DFT results

Zn2MgS3 (space group Pmn2_1) by PET-OMAD-S (machine-learned potential) => volume 20.3 Å³ per atom
BiCa4As (space group I4mm) by GGA-PBEsol => volume 29.3 Å³ per atom
Ga4Ag (space group P-6m2) by GGA-PBEsol => volume 17.3 Å³ per atom
NiAs-type NbS (space group P63/mmc) by DFT-LDA => volume 14.8 Å³ per atom [expt.: volume = 15.42 Å³/atom (diffraction)]